Computed values

Zr2Cd3Ga (Fmmm) by r²SCAN => DOS within ~0.4 eV of E_F 0.543 states/eV per atom
C20H14S2 (P21/c), at 1 GPa by rVV10 => calculated electronic band gap 0.96 eV
chalcopyrite CuAlSe2 (I-42d) by HSE => a-axis lattice constant 5.630 angstrom, cell parameter along the c axis 11.03 angstrom, mass density 4.718 g cm⁻³, mean distance to the closest neighbouring atom 2.410 angstrom, shortest bond length from Cu to its first coordination sphere 2.445 angstrom, maximum first-shell Cu–neighbour separation r_max 2.445 angstrom [experiment: a = 5.617, c = 10.92 Å (chalcopyrite, 298 K), density = 4.7 g/cm³ (chalcopyrite)]
Ti4RuAu (P4/mmm), +1.2% uniaxial strain along [001] by r²SCAN (remark: doubtful) => strain-induced change in total energy 0.677 meV/atom
AgKMnTe2 (I-4m2) by r²SCAN (remark: doubtful: it includes the strain energy of another functional's geometry) => formation energy per atom -0.73 eV per atom
Rb2GeSb2 (Ibam) by BEEF-vdW => average volume per atom 42.8 Å^3/atom
Mn2Hf3Si4 (C2/m), +0.75% biaxial strain in the (001) plane by r²SCAN => average volume per atom 15.2 Å^3/atom
Ba2Rh2Zn (R-3m) by r²SCAN => DOS within ~0.2 eV of E_F 0.680 states/eV per atom
InAl3N3Sb (P3m1) by r²SCAN-L => DOS within ~0.2 eV of E_F 0.124 states/eV per atom
InGa5P2As4 (Pm), +2.4% biaxial strain in the (001) plane by HSE => a-axis lattice constant 7.128 angstrom, cell parameter along the b axis 4.108 angstrom, cell parameter along the c axis 9.745 angstrom, mass density 4.801 g cm⁻³, mean distance to the closest neighbouring atom 2.448 angstrom, shortest bond length from P to its first coordination sphere 2.382 angstrom
CuGaSe2 (Ibam) by DFT-LDA (remark: doubtful: it includes the strain energy of another functional's geometry) => formation energy per atom -0.32 eV per atom [experiment: CuGaSe2 (I-42d): formation enthalpy = -316.6 kJ/mol, or -0.8203 eV/atom]
Mg2MoInO6 (R3), +2% biaxial strain in the (0001) plane by PBEsol+U => magnetization M 0.10 Bohr magnetons per atom
Lu6TeO12 (R-3), on the lattice of Bi6TeO12 by r²SCAN => mean distance to the closest neighbouring atom 2.191 angstrom, avg. NN distance at the Lu site (7 neighbors) 2.493 angstrom
Bi6SeTe8 (P3m1) by DFT-LDA (remark: doubtful: it includes the strain energy of another functional's geometry) => formation energy per atom -0.22 eV per atom
MgZn2O3 (I-4m2), +2% biaxial strain in the (110) plane, other dimensions held by GW (G0W0@PBEsol) => calculated smallest direct gap 2.789 eV [experiment: MgZn2O3 (alloy, P63mc): band gap = 3.99 eV (film, optical transmission)]
RbKC2 (P-1) by HSE => mass density 2.211 g cm⁻³, mean distance to the closest neighbouring atom 2.136 angstrom, a-axis lattice constant 7.097 angstrom, cell parameter along the b axis 8.129 angstrom, cell parameter along the c axis 9.195 angstrom
PtCo2Ge2 (P4/mbm) by MACE-MPA-0 (machine-learned potential) (remark: without LO-TO splitting) => highest Γ-point phonon frequency 246 cm-1
Sr8InN4 (R-3m) by PET-OMAD-S (machine-learned potential) (remark: without LO-TO splitting) => highest Γ-point phonon frequency 380 cm-1
PdAuSn4 (P4/mmm) by PET-OMat-S (machine-learned potential) => average volume per atom 24.9 Å^3/atom
HgMgS2 (R3m) by GGA-PBEsol => bulk modulus B_0 59 GPa
MgZnSSe (Pm) by HSE => calculated electronic band gap 3.14 eV
LiTiIrSn (F-43m) by HSE => elastic stiffness coefficient c44 106.2 GPa, ν (Hill average) 0.289, polycrystalline P-wave velocity 5.234 km s⁻¹, transverse acoustic velocity v_T in polycrystalline form 2.852 km s⁻¹, Debye characteristic temperature from elastic data 381.9 K
Pd3InSn2 (P-6m2), at 1 GPa by PBEsol+DMFT => maximum PM-phase persistent d-shell moment 0.015 μ_B, largest unscreened (instantaneous) d-shell local moment 0.686 μ_B, quasiparticle mass enhancement 1.011
FrCsPtH2 (I4mm) by r²SCAN => average volume per atom 27.1 Å^3/atom
HfPtTe4 (P2/m) by DFT-LDA => DOS within ~0.2 eV of E_F 0.428 states/eV per atom
C14H10Br2 (P21/c), at 1.5 GPa by MACE-MPA-0+D3(BJ) (machine-learned potential) (remark: doubtful: it relaxed to a cell whose proportions differ from the given one's by over 8%) => average volume per atom 10.8 Å^3/atom [experiment: C14H10Br2 (P21/c) at ambient pressure: volume = 11.83 Å³/atom (293 K, diffraction)]
BaLa2SnO6 (R-3) by GGA-PBEsol => elastic stiffness coefficient c13 37.23 GPa, elastic stiffness coefficient c33 125.7 GPa, elastic stiffness coefficient c44 30.91 GPa, ν (Hill average) 0.307, polycrystalline P-wave velocity 4.766 km s⁻¹, transverse acoustic velocity v_T in polycrystalline form 2.515 km s⁻¹
Cd3NbAu4 (P4/mmm), on the lattice of Mg3NbAu4 by GGA-PBEsol => bulk modulus B_0 162 GPa
Sc2PdCu (Fm-3m) by HISS => bulk modulus B_0 104 GPa
Ruddlesden–Popper Sr3V2O7 by SOGGA11 => DOS within ~0.4 eV of E_F 0.338 states/eV per atom, spin polarization around the Fermi energy 3.07 %, maximum local spin moment 0.076 μ_B
MnZn4Sn (R3m) by BEEF-vdW => DOS within ~0.4 eV of E_F 0.559 states/eV per atom, maximum local spin moment 3.578 μ_B
Pd6NiAg (P4/mmm), +1% uniaxial strain along [001] by MACE-MPA-0 (machine-learned potential) => strain-induced change in total energy 0.339 meV/atom, axial stress under uniaxial loading (tensile positive) 0.726 GPa